Simulation summary

When a substitutional Fe impurity at the Ni site in HfNiSi2 (space group P4/nmm) (site fraction 1/8) is calculated with MACE-MPA-0 (machine-learned potential), the substitutional energy is 0.36 eV.
When D022 Ni3Ta is calculated with HSE, the calculated bandgap energy is 0.00 eV.
When the (001) surface of orthorhombic TlO4Cl (space group Pnma) (7.5 Å film) is calculated with r²SCAN, the EA is 2.10 eV.
When a two-dimensional structure of In2S4Zn (space group R3m) (1L nanosheet) is calculated with r²SCAN+D4 (remark: doubtful: the gap is so narrow that the bands may be crossed or inverted), the calculated smallest direct gap is 0.017 eV. Experiment gives In2S4Zn (hexagonal layered, P63mc) a band gap of 2.88 eV (few layers, 20 layers, optical absorption).
We ran HSE12s on the AgO8Pd4 (110) surface (space group C2/m) (15.6-Å-thick slab) and found that its electronic density of states near the Fermi level (within about 0.2 eV) is 0.288 states/eV per atom.
When a neutral F interstitial in GdSF (space group P4/nmm) (24-atom cell, from the pure elements) is calculated with GGA-PBEsol, the defect formation enthalpy ΔHf is -0.35 eV.
We ran r²SCAN on the CGa2Mn2Sc2 (100) surface (space group C2/m) (4.3-Å-thick slab) and found that its work function is 3.84 eV.
When a substitutional F impurity at the O site (site 4 of 4) in GdInO3 (space group P63cm) (site fraction 1/18) is calculated with GGA-PBEsol, the lattice constant a is 6.339 Å, the unit cell dimension c is 12.43 Å, the ⟨dNN⟩ (dopant site, 4-fold coordination) is 2.429 Å and the relative change in volume per atom is 1.293 %.
When a neutral Ga monovacancy in AlAs6Ga2In3 (space group Pmm2) (24-atom simulation cell, with respect to the elemental phases) is calculated with SevenNet-0 (machine-learned potential), the defect formation enthalpy ΔHf is 2.01 eV.
When the C3CrTaZr (010) surface (space group Imm2) (8.9-Å-thick slab) is calculated with HSEsol, the calculated bandgap energy is 0.00 eV.
We ran GGA-PBEsol on Ag2Se3Si (space group Cmc21) and found that its K0 is 54 GPa.
We ran r²SCAN on alpha-PbO2-type GeO2 (space group Pbcn) and found that its K0 is 263 GPa. In experiments on it, the bulk modulus is 256 GPa (powder, diamond-anvil X-ray diffraction).